First-principles data

Task: estimate the DFT (PBEsol) result for Cu2HgSnTe4 in I-42m (+2.25% shear strain between [110] and [001]).
Answer: lowest optical phonon at the zone centre (negative if imaginary) 36.07 cm⁻¹

Q: What does hybrid DFT (HSE06) give for Pb$_3$SeTe$_2$ in Immm, No. 71 (+2% biaxial strain in the (001) plane)?
A: The theoretical smallest direct gap is 1.015 eV, the energy relative to the unstrained cell is 6.797 meV/atom and the mean in-plane stress, positive in tension is 1.606 GPa.

Q: What does PET-OMAD-S (machine-learned potential) give for Sc2InAlN4 in R-3m (remark: without LO-TO splitting)?
A: The highest zone-center phonon is 665 cm-1.

Task: estimate the PBEsol+DMFT result for Nb$_2$CSeTe in Cm, No. 8.
Answer: theoretical band gap 0.00 eV

Task: estimate the PET-MAD-S 1.6 (machine-learned potential) result for Ag$_2$AlAsS$_4$ in P1, No. 1 (+1.6% biaxial strain in the (001) plane).
Answer: lowest optical phonon at the zone centre (negative if imaginary) 20.38 cm⁻¹

Q: What does PET-OMat-S (machine-learned potential) give for Mg$_3$ScS$_4$ in Cmmm, No. 65?
A: The volume is 17.9 Å³/atom.

Q: What does DFT (PBEsol) give for InGa2P2As in I-4m2 (+3.6% biaxial strain in the (001) plane)?
A: The volume is 23.4 Å³/atom.

Q: What does rSCAN give for ordered Cd$_{0.5}$Zn$_{0.5}$SnAs$_2$ in I$\bar{4}$, No. 82 (at 3 GPa)?
A: The theoretical band gap is 0.29 eV.

Q: What does PET-OMAD-S+D3(BJ) (machine-learned potential) give for InAl2BN4 in P-42m (at 10 GPa)?
A: The volume is 9.7 Å³/atom.

Q: What does MS1 give for Pt$_5$Sn in C2/m, No. 12?
A: The volume is 15.5 Å³/atom.

Q: What does MACE-MPA-0 (machine-learned potential) give for KTlI$_2$ in R3m, No. 160?
A: The volume is 46.5 Å³/atom.

Q: What does DFT (PBEsol) give for Nb3Sb in Pm-3n (+1.2% biaxial strain in the (110) plane)?
A: The volume is 18.2 Å³/atom.
Experiment gives unstrained Nb3Sb (Pm-3n) a volume of 18.24 Å³/atom (diffraction).